InBiBa₂Se₅ (#36) / optB88-vdW / lattice constant a: 4.358 Å / lattice constant b: 19.251 Å / lattice constant c: 13.265 Å [expt.: a = 4.328, b = 19.117, c = 13.181 Å (293 K, diffraction, on the paper's own axes)]
Al₂Mn₃Si₃O₁₂ garnet / RPBE / bulk modulus: 146 GPa [expt.: bulk modulus 177.6 GPa (isothermal)]
SnMgSrSe₄ (#43) / HSE06 / lattice constant a: 21.966 Å / lattice constant b: 22.161 Å / lattice constant c: 13.457 Å [expt.: a = 21.76, b = 21.858, c = 13.406 Å (293 K, diffraction, on the paper's own axes)]
Ga₄Pb₄GeS₁₂ (#114) / HSE06, corrected for spin-orbit coupling / formation energy: -0.63 eV per atom
Heusler AlTiNi₂ / r²SCAN / net magnetic moment: 0.00 μB per atom
alpha-Na₂B₄O₇ / LAK / formation energy: -2.50 eV per atom [expt.: formation enthalpy -786.6 kcal/mol, or -2.624 eV/atom (298 K, crystalline)]
tetragonal Mo₅Si₃ / r2SCAN-L / lattice constant a: 9.662 Å / lattice constant c: 4.905 Å [expt.: a = 9.648, c = 4.908 Å (powder XRD)]
ilmenite (TiFeO₃) / rVV10 / volume: 10.6 Å³ per atom [expt.: volume 10.53 Å³/atom (diffraction)]
HfMo2 (Fd-3m) / r²SCAN / volume: 17.9 Å³ per atom [expt.: volume 17.97 Å³/atom (diffraction)]
hexagonal perovskite Nb₄Ba₅O₁₅ / revPBE+D3 / static dielectric constant: 83.0 [expt.: static permittivity 39 (ceramic, at microwave frequency)]
TeI₄ (#141), geometry from r2SCAN plus rVV10 nonlocal correlation / G0W0 from r2SCAN / calculated least direct gap: 2.67 eV
B₄C (#8) / r2SCAN+rVV10 (remark: in the model cell's axes, which needn't be the real crystal's) / elastic constant C11: 522 GPa / elastic constant C12: 99.4 GPa / elastic constant C13: 93.8 GPa / elastic constant C33: 578 GPa / elastic constant C44: 215 GPa / elastic constant C66: 197 GPa